Calculated properties

Within BEEF-vdW, a thin (100)-oriented layer of N1 Sb2 Sr4 (about 10 Å thick (on the ordered crystal's own axes)) is found to have a DOS within ~0.2 eV of E_F of 1.076 states/eV per atom. Within HSE, neutral V_In (next to 12 Cu and 4 In) in Cu8 Hf1 In3 (space group No. 156) (36-atom cell, from the pure elements) (remark: doubtful: it includes the strain energy of another functional's geometry) is found to have a ΔE_f of 0.36 eV. Within LDA+U, neutral Yᵢ in O12 U1 Y6 (space group No. 148) (38-atom cell) is found to have a cell spin magnetic moment of 3 μ_B and a largest local magnetic moment (spin contribution) of 1.496 μ_B. Within DFT-LDA, neutral Oᵢ in Dion–Jacobson layered perovskite CsBiNb₂O₇ (44-atom cell, from the pure elements) (remark: doubtful: it includes the strain energy of another functional's geometry) is found to have a ΔE_f of -0.08 eV. Within r²SCAN+D3(BJ), a sheet of NiTeS (space group P3m1) (1 layer) is found to have a DOS within ~0.2 eV of E_F of 0.504 states/eV per atom. Ca_Pt in Al1 Cu1 Pt2 (space group No. 123) (1 in 16) was studied in SevenNet-0 (machine-learned potential), where its energy of substitution equals 0.74 eV. S_N (site 1 of 2) in N6 Ti1 Y5 (space group No. 12) (1 in 18) was studied in SevenNet-0 (machine-learned potential), where its energy of substitution equals 0.27 eV. La2Y2BiSb (space group Imma) was studied in r²SCAN+D3(BJ)+SOC, where its calculated E_gap equals 0.00 eV. Mo3 Nb2 W2 (space group No. 12) was studied in PET-MAD-S 1.6 (machine-learned potential), where its volume equals 16.4 Å^3/atom. Within sX-LDA, a 2D sheet of In1 S6 Sb3 (space group No. 36) (2 layers) is found to have a calculated minimum vertical band gap of 1.713 eV. Au3 Ba1 Si1 (space group No. 129) was studied in r²SCAN (remark: doubtful: the k-mesh, or the interpolation on it, may be too coarse), where its lattice parameter along the a axis equals 6.595 Å and its c equals 5.239 Å. When it is measured, a = 6.488, c = 5.305 Å (single crystal, single-crystal X-ray diffraction). The (100) surface of Cu1 Ir1 (space group No. 129) (10.8 Å film) was studied in HSE, where its calculated E_gap equals 0.00 eV. Within r²SCAN, the (0001) surface of Hf2 Se1 (space group No. 194) (12.2 Å film) is found to have a specific surface energy of 2.65 J/m². Ge_B (site 1 of 2) in B4 Ga1 P5 (space group No. 44) (1 in 12) was studied in r²SCAN, where its lattice parameter along the a axis equals 3.363 Å, its b equals 17.06 Å, its c equals 4.741 Å, its doped-site bond distance d_avg, averaged over the 4 nearest neighbours equals 2.280 Å and its relative change in volume per atom equals 3.492 %. The (100) surface of BaCoRhGe2 (space group I-4m2) (8.1 Å film) was studied in r²SCAN, where its DOS within ~0.2 eV of E_F equals 0.590 states/eV per atom. The (010) surface of Ti5Sb (space group Cmmm) (13.0 Å film) was studied in r²SCAN+SOC, where its calculated E_gap equals 0.00 eV. Mo1 Rh3 Zn2 (space group No. 123) was studied in BEEF-vdW (remark: doubtful: it includes the strain energy of another functional's geometry), where its formation energy equals -0.30 eV/atom. Within DFT-LDA, Cr_Ge in chalcopyrite ZnGeAs₂ (1 in 8) (remark: doubtful: it includes the strain energy of another functional's geometry) is found to have an energy of substitution of 1.58 eV. Neutral V_As (site 4 of 4) in As2 Mg1 Pd4 (space group No. 1) (28-atom cell, from the pure elements) was studied in r²SCAN, where its ΔE_f equals 0.82 eV. Within HSE, Hf_Sc (site 2 of 3) in ordered YSc₁.₅Al₀.₅N₃ (space group No. 5) (1 in 9) is found to have a calculated widest DOS gap near the Fermi level E_F of 1.259 eV and a calculated HOMO-LUMO energy gap ΔE_HL of 0.000 eV. Neutral Nb_Rh in Co2 Nb2 Rh1 (space group No. 127) (30-atom cell) was studied in r²SCAN, where its average outward movement of the atoms coordinating the defect site equals 0.014 Å and its maximum host-atom displacement equals 0.296 Å. O7 Sc3 V1 (space group No. 20) was studied in r²SCAN, where its calculated widest DOS gap near the Fermi level E_F equals 1.809 eV and its calculated HOMO-LUMO energy gap ΔE_HL equals 1.809 eV. Within GGA-PBEsol, Zn_Ag (next to 3 Ag, 12 Au and 1 Sr) in Ag3 Au8 Sr1 (space group No. 8) (1 in 9) is found to have a DOS within ~0.4 eV of E_F of 0.255 states/eV per atom. Cu2CdO4 (space group Fd-3m) was studied in GGA-PBEsol, where its DOS within ~0.4 eV of E_F equals 0.974 states/eV per atom.